First-principles data

Within WC, PdNi2 (Immm, #71) ([001] axis strained uniaxially by +1.5%) is found to have a net magnetic moment μ of 0.6 μB per atom.
Within PBE, BeZnO2 (P3m1) (-1% uniaxial strain along [1-100]) is found to have a frequency of the lowest Γ-point optical mode (negative values denote imaginary frequencies) of 176.6 cm^-1 and an ε_∞ (isotropic average) of 3.856.
Within PBE, Mg6AlSn (P-6m2, #187) is found to have a lattice constant a of 6.266 Å, a lattice constant c of 5.156 Å, a D_calc of 2.761 g/cm³, a ⟨d_NN⟩ of 3.100 Å, a smallest first-neighbour distance of magnesium of 3.071 Å and a longest Mg–neighbour distance in the first coordination sphere of 3.195 Å.
B31 nickel monosilicide (biaxially strained by +1.5% in the (001) plane) was studied in PBEsol, where its volume per atom equals 12 Å^3/atom. As measured, unstrained NiSi (Pnma) has a volume of 12.09 Å³/atom (diffraction).
OsGe (P213, #198) (biaxially strained by +1.6% in the (111) plane) was studied in PBEsol, where its frequency of the lowest Γ-point optical mode (negative values denote imaginary frequencies) equals 93.32 cm^-1.
Within PBE+D3(BJ), In2AlTe2S2 (P3m1, #156) (at p = 4.5 GPa) is found to have a density of states at the Fermi level of 0.469 states/eV per atom.
Ga3AlN4 (Cm, #8) ([001] axis strained uniaxially by +1.5%) was studied in PBEsol, where its harmonic mean of the directional hole effective masses equals 0.481 m₀, its strain energy E_s equals 2.235 meV per atom and its σ (uniaxial, tension positive) equals 4.410 GPa.
Zr3Cu4Ge2 (P-62m) was studied in PBEsol, where its volume per atom equals 16 Å^3/atom.
beta-tin germanium was studied in GFN1-xTB (tight binding), where its compression modulus equals 102 GPa. As measured, Ge (diamond structure, Fd-3m) has a bulk modulus of 74.9 GPa (295 K).
Within optB88-vdW, Ti4AlN5 (R-3m, #166) (in the Sc4AlN5 lattice) is found to have a near-Fermi-level density of states (DOS, window half-width ≈ 0.2 eV) of 0.400 states/eV per atom.
Within r2SCAN, an isolated sheet of aluminium trichloride (AlCl3) (+1% in-plane biaxial strain) (remark: without LO-TO splitting) is found to have a highest phonon wavenumber at q = 0 (without LO–TO splitting) of 488 cm^-1.
Within PBE+D3(BJ), AuAg2Sn3 (Fmm2, #42) ([100] axis strained uniaxially by -3%) is found to have a near-Fermi-level density of states (DOS, window half-width ≈ 0.2 eV) of 0.349 states/eV per atom, a strain energy E_s of 5.977 meV per atom and a σ (uniaxial, tension positive) of -3.004 GPa.
Within LDA, TaNb2Co3 (P4/mmm, #123) (spin polarization neglected) is found to have a near-Fermi-level density of states (DOS, window half-width ≈ 0.4 eV) of 1.083 states/eV per atom.
Ba3HfSn2O9 (P4/mmm, #123) (-3% (001) biaxial strain, out-of-plane dimension fixed) was studied in r2SCAN, where its strain energy E_s equals 36.90 meV per atom and its average in-plane stress (tensile positive) equals -14.53 GPa.
Within LDA, VSn2S5Se (P3m1, #156) (under uniaxial strain of -2.4% in the [1-100] direction, other dimensions fixed) is found to have a near-Fermi-level density of states (DOS, window half-width ≈ 0.2 eV) of 0.220 states/eV per atom, a degree of spin polarisation around E_F of 87.22 % and a maximum atom-resolved spin moment of 1.126 Bohr magnetons.
germanium disulphide (GeS2) (P42/mnm, #136) (in the SnS2 lattice) was studied in PBEsol, where its ⟨d_NN⟩ equals 2.469 Å and its average distance from the Ge site to its 6 nearest neighbors equals 2.546 Å.
Within MACE-MPA-0 (machine-learned potential), β′-AgCd is found to have a formation energy per atom of -0.1 eV/atom. Experiment gives it a formation enthalpy of -18 kJ/mol, or -0.093 eV/atom.
Within PET-MAD-S 1.6 (machine-learned potential), an isolated sheet of GaSBr (+0.5% in-plane biaxial strain) is found to have a strain energy E_s of 0.424 meV per atom and an average in-plane stress σ_2D (+ tensile, − compressive) of 0.461 N/m.
CdZnS2 (P-4m2, #115) (under uniaxial strain of -4.5% in the [100] direction, other dimensions fixed) was studied in PBE, where its frequency of the lowest Γ-point optical mode (negative values denote imaginary frequencies) equals 61.79 cm^-1.
AuAg (P-6m2) was studied in PBEsol (remark: doubtful), where its mean magnitude of the group velocity on the Fermi surface equals 12.47 10⁵ m/s.
GaB2PAs2 (P3m1, #156) was studied in MACE-MPA-0 (machine-learned potential), where its compression modulus equals 99 GPa.
Ti2MoNbRu4 (Pmmm, #47) (biaxially strained by -1.2% in the (100) plane) was studied in PBE, where its longest Nb–neighbour distance in the first coordination sphere equals 3.213 Å and its strain along the (100) plane normal equals 1.101 %.
LiNbO3 (C2/m) was studied in WC, where its theoretical E_gap equals 3.6 eV. As measured, LiNbO3 (trigonal, R3c) has a band gap of 4.2 eV (single crystal).
Within LDA, LaYSc2O6 (I-42m, #121) (biaxially strained by +0.5% in the (110) plane) is found to have a volume per atom of 12 Å^3/atom.
Within PBEsol, TiBiFe2O6 (R3, #146) ([0001] axis strained uniaxially by -2.25%) (remark: not the ground state) is found to have a net magnetic moment μ of 0.9 μB per atom.
Within r2SCAN, HfTaTi2O8 (Pmmm, #47) is found to have a near-Fermi-level density of states (DOS, window half-width ≈ 0.4 eV) of 0.352 states/eV per atom, a degree of spin polarisation around E_F of 54.06 % and a maximum atom-resolved spin moment of 0.481 Bohr magnetons.
Sn2PbSi5 (Pm, #6) was studied in PET-OMat-S (machine-learned potential), where its isotropic shear modulus μ (Hill approximation) equals 34.93 GPa and its polycrystalline Young's modulus (Hill) equals 86.93 GPa.
AlBN2 (C2/m, #12) was studied in HSE06, where its theoretical smallest direct gap equals 4.279 eV.
Within PBEsol, SnSi2O6 (C222, #21) (biaxially strained by -0.8% in the (001) plane) is found to have a lattice constant a of 5.175 Å, a unit-cell parameter b of 9.477 Å, a lattice constant c of 5.936 Å, a D_calc of 3.090 g/cm³, a ⟨d_NN⟩ of 1.652 Å and a smallest first-neighbour distance of tin of 1.927 Å.
Ti4H5 (P-42m, #111) (biaxially strained by -1.5% in the (001) plane) was studied in CHGNet 0.3.0 (machine-learned potential), where its strain energy E_s equals 0.582 meV per atom and its average in-plane stress (tensile positive) equals -0.825 GPa.
tungsten hemicarbide (W2C) (Pnnm, #58) was studied in PET-OMAD-S (machine-learned potential), where its Θ_D (elastic) equals 413.8 K. Experimentally, W2C (phase not stated) has a Debye temperature of 330 K.
TaSi3Ge4 (P-43m, #215) was studied in GFN1-xTB (tight binding) (remark: without LO-TO splitting), where its highest phonon wavenumber at q = 0 (without LO–TO splitting) equals 332 cm^-1.